Task: estimate the PET-MAD-S 1.6 (machine-learned potential) result for hexagonal TiPtIn (No. 194).
Answer: atomic volume 17.3 Å³/atom

Q: What does TASK give for cubic InSnSb (No. 216)?
A: The calculated band gap is 0.00 eV.

Q: What does HSE06 hybrid DFT give for orthorhombic Pb2SnS3 (No. 71)?
A: The calculated min. direct gap is 0.368 eV.

Task: estimate the HISS result for MnNi6Ga (P-6m2).
Answer: net magnetization 1.06 Bohr magnetons per atom

Q: What does r2SCAN meta-GGA give for monoclinic FeIr4 (No. 12) (biaxial ε∥ = -3%, (001) plane)?
A: The net magnetization is 0.00 Bohr magnetons per atom.

Task: estimate the r2SCAN+D3(BJ) result for phenanthrene (C14H10).
Answer: b lattice parameter 5.874 angstrom, length of lattice vector c 9.249 angstrom, mass density 1.310 g/cm^3, mean nearest-neighbour distance 1.137 angstrom, β angle of the conventional unit cell 97.01 degrees and minimum first-shell coordination distance d_min of C 1.080 angstrom
As measured, C14H10 (P21) has a = 8.474, b = 6.172, c = 9.48 Å (299 K, X-ray diffraction, on the paper's own axes).

Task: estimate the r2SCAN meta-GGA result for orthorhombic KRb3I4 (No. 65).
Answer: minimum optical phonon frequency ω_min at the Γ point (imaginary modes negative) 25.67 cm⁻¹

Task: estimate the PET-OMat-S+D3(BJ) (machine-learned potential) result for orthorhombic silver(III) oxide (No. 43) (applied [010]–[001] shear of +2.25%).
Answer: ΔE vs. the undeformed cell 0.899 meV/atom and τ 1.021 GPa